First-principles data

When unstrained MgGeO3 (Pbca) is measured, the optical gap is 5.68 eV (polycrystal, 295 K, diffuse reflectance). post-perovskite MgGeO3 (-0.5% equibiaxial strain in (100)) was studied in MVS, where its theoretical electronic band gap equals 4.2 eV. RbLiGeF6 (P312) was studied in r2SCAN+D3(BJ), where its theoretical electronic band gap equals 7.3 eV. ScIn2AlN4 (Amm2) (at 4 GPa) was studied in GGA-PBEsol, where its theoretical electronic band gap equals 1.4 eV. KLiPdCl6 (P312) (-1.6% equibiaxial strain in (11-20)) was studied in GGA-PBEsol, where its theoretical electronic band gap equals 1.5 eV. ordered CsLaS0.5Se1.5 (P3m1) (+1.5% (0001) biaxial strain, out-of-plane dimension fixed) was studied in HSE12, where its theoretical electronic band gap equals 3.4 eV. Within PBE0-1/3, Al3BN2P2 (P-4m2) (under 4 GPa) is found to have a theoretical electronic band gap of 2.3 eV. Within HSE06 hybrid DFT, BeHgMg2Se4 (R3m) is found to have a theoretical electronic band gap of 1.7 eV. Within r2SCAN meta-GGA, Fe2Pd2Al (R-3m) (in the unit cell of Fe2Co2Al) is found to have a theoretical electronic band gap of 0.0 eV.